Simulation summary

According to r2SCAN with spin–orbit coupling, C22H13BrO3 in P-1 has a r2SCAN band gap with spin-orbit coupling of 1.79 eV.
According to r2SCAN+rVV10, Tl2MnSnTe4 in I-42m has a me* (DOS) of 0.65 m0, an effective DOS Nc (T = 300 K) of 1.3e+19 cm^-3, an energy distance to the next-lowest conduction band with the same spin orientation of 0.14 eV, a hole effective mass of 0.54 m0, a hole DOS mass mdh of 0.65 m0 and a NV (300 K) of 1.3e+19 cm^-3.
According to r²SCAN, Pt6InAs in P4/mmm has an imaginary part of the dielectric constant due to interband transitions at 3 eV of 23 and an imaginary part of the dielectric constant due to interband transitions at 5 eV of 8.1.
According to r2SCAN+rVV10, InSeS in P2_1/c has a stiffness coefficient c46 of 0.3 GPa.
According to r²SCAN, KGaCr2O8 in C2/m has a principal component of the electric field gradient at the potassium site of -2.41 ×10²¹ V/m², an EFG asymmetry parameter η at the K site of 0.02, a magnitude of CQ(K) of 3.51 MHz, a highest zero-field quadrupole resonance frequency of the K nuclei of 1.76 MHz, a principal component of the electric field gradient at the gallium site of 0.90 ×10²¹ V/m² and an EFG asymmetry parameter η at the Ga site of 0.30.
At the r2SCAN with spin–orbit coupling level, BaZn2As2 in P-3m1 shows a r2SCAN band gap with spin-orbit coupling of 0.45 eV. Experiment gives BaZn2As2 (tetragonal ThCr2Si2-type (beta), I4/mmm) a band gap of 0.23 eV (ceramic, four-probe dc conductivity).
At the r2SCAN with spin–orbit coupling level, RbYGeS3 in P21/m shows a spin-orbit-induced spin splitting in the valence band of 0.00 meV, a linear spin-splitting coefficient for holes of 0.00 eV Å, a spin splitting of the conduction band of 0.00 meV and a coefficient α of the linear-in-k spin splitting in the conduction band of 0.00 eV Å.
At the r²SCAN level, Cr2IrB2 in Pnnm shows a largest spin magnetic moment in an atom-centered sphere of 2.40 μ_B and an energy change from the most favourable altermagnetic order to the most favourable competing order of -37 meV per magnetic atom.